Calculated properties

Calculations on a nanosheet of Mo1 Se1 Te1 (untwisted bilayer, Se facing a hollow of the other layer) with PBEsol (remark: doubtful) yield an electron affinity χ of 3.52 eV.
Calculations on a nanosheet of cobalt(II) iodide with MACE-MPA-0 (machine-learned potential) (remark: doubtful: it includes the strain energy of another functional's geometry) yield a formation energy per atom of -0.16 eV atom⁻¹.
With PBE, we obtain for Pb2MnSe2Te in P3m1 (remark: doubtful: the gap is so narrow that the bands may be crossed or inverted) a computed E$_g$ of 0.06 eV.
With PBEsol, we obtain for As1 Mg3 P1 in Cmme, orthorhombic (1/1 SL) an atomic volume of 22.4 Å^3/atom.
With PBEsol, we obtain for Cu2CoSn in Cmcm (remark: doubtful) a net magnetization of 0.00 Bohr magnetons per atom.
With LDA, we obtain for Hf3Zr3AlSn in R3 (1 + 1 superlattice) a density of electronic states g(E) within roughly 0.4 eV on either side of the Fermi level of 1.183 states/eV per atom.
With PBE, we obtain for Co1 Fe2 Mn1 in Pmmm, orthorhombic a length of lattice vector a of 2.809 Å, a cell length b of 4.026 Å, a unit cell dimension c of 4.033 Å, a crystallographic density D$_x$ of 8.213 g/cm³, an avg. NN distance r$_{NN}$ of 2.455 Å and a mean separation ⟨d⟩ between cobalt and its 8 closest neighbors of 2.456 Å.
Calculations on As1 Ga1 In1 P1 in P-4m2, tetragonal (2/2 SL) with r2SCAN yield an elastic stiffness constant C$_{33}$ of 109.2 GPa, an elastic stiffness constant C$_{44}$ of 50.09 GPa, a polycrystalline Poisson's ratio ν (Hill average) of 0.263, an empirical Vickers hardness estimate of 5.977 GPa, a v$_L$ (polycrystal) of 4.966 km s⁻¹ and a S-wave velocity of the polycrystalline material of 2.817 km s⁻¹.
With HSE06@PBE, we obtain for HZO in I-4m2, tetragonal (1/1 SL) a computed E$_g$ of 6.02 eV.
With AM05, we obtain for TaVC2 in P-6m2 a net magnetization of 0.00 Bohr magnetons per atom.
With MS2, we obtain for a nanosheet of Bi1 Sb1 Se3 (double layer, interlayer rotation 180°, Se over a subsurface Se site) (remark: doubtful) an electron affinity χ of 4.92 eV.
Calculations on Co1 Cu2 Ni2 Rh1 in P3m1, trigonal (1/1 SL) with r2SCAN yield a density of electronic states g(E) within roughly 0.4 eV on either side of the Fermi level of 0.903 states/eV per atom, a spin polarization around the Fermi energy of -58.82 % and a largest single-site spin moment (m$_{max}$) of 2.040 μ_B.
Calculations on a sheet of CdCl2 with MS2 yield an electron affinity χ of 3.80 eV.
With EAM (force field), we obtain for Co1 Fe1 Ni2 Pt4 in Pmmm, orthorhombic (2/2 SL) an atomic volume of 12.7 Å^3/atom.
Calculations on antiperovskite ZnCCo$_3$ with PBEsol yield a net magnetization of 0.20 Bohr magnetons per atom.
Calculations on bismuth antimonide in P2$_1$/m, monoclinic (2/2 SL) with PBE yield an atomic volume of 34.6 Å^3/atom.
Calculations on Zr2GeSiO8 in Pm with HSE06@PBE yield a computed E$_g$ of 4.29 eV.
With PBE+D3(BJ), we obtain for a nanosheet of indium monosulfide (parallel bilayer, S-on-S stacking) an ionization energy of 6.20 eV.
With LDA, we obtain for nickel disilicide in Fm-3m, cubic a density of electronic states g(E) within roughly 0.4 eV on either side of the Fermi level of 0.286 states/eV per atom.
Calculations on RbNaLi2Se4 in P-6m2 (1 + 1 superlattice) with PBE+D3(BJ) yield a computed E$_g$ of 0.61 eV.
With GFN1-xTB (tight binding), we obtain for Cd1 Pb3 Se4 in C2/m, monoclinic a θ$_D$ from the mean sound velocity of 202.8 K.
With optB86b-vdW, we obtain for a nanosheet of indium monotelluride (parallel bilayer, Te-on-Te stacking) an electron affinity χ of 4.15 eV.
With PET-MAD-S 1.6 (machine-learned potential), we obtain for C1 Pb2 Si1 in R3m, rhombohedral a Voigt–Reuss–Hill shear modulus of 26.71 GPa, a Hill Young's modulus E$_H$ of 69.23 GPa, an elastic stiffness constant C$_{11}$ of 92.46 GPa, an elastic stiffness constant C$_{12}$ of 35.36 GPa, an elastic stiffness constant C$_{13}$ of 35.65 GPa and an elastic stiffness constant C$_{33}$ of 112.9 GPa.
With PBEsol, we obtain for Ni in Fm-3m a computed E$_g$ of 0.00 eV. In experiments on Ni (Fm-3m), the band gap is 0 eV (a metal, no gap).
With SCAN, we obtain for Co3 N2 Ni3 in P321, trigonal (1/1 SL) a computed E$_g$ of 0.00 eV.
Calculations on a sheet of BiSbSeTe2 (two layers, turned 180°, Te over Sb) with PBE+D3 (remark: doubtful) yield an electron affinity χ of 4.41 eV.
Calculations on Au4 Cs1 K1 Na2 in Pmmm, orthorhombic (1/1 SL) with PBEsol yield a formation energy per atom of -0.15 eV atom⁻¹.
With PET-OMat-S (machine-learned potential), we obtain for C2 Cr1 Fe1 in P-6m2, hexagonal a formation energy per atom of 0.26 eV atom⁻¹.
Calculations on Pb1 S1 Se1 Sn1 in Pmn2$_1$, orthorhombic (4/4 SL) with LDA yield a m$_e$* of 0.26 m_e.
Calculations on Ag1 Au1 in P4/mmm, tetragonal (1/1 SL) with PBEsol (remark: doubtful) yield an avg. NN distance r$_{NN}$ of 2.843 Å.
Calculations on Ge2 Ni1 Pd1 Pt2 Si2 in Pm, monoclinic (1/1 SL) with AM05 yield a density of electronic states g(E) within roughly 0.4 eV on either side of the Fermi level of 0.293 states/eV per atom.
With PBE+D3(BJ), we obtain for Sn2SSe3 in P3m1 a m$_e$* of 0.28 m_e.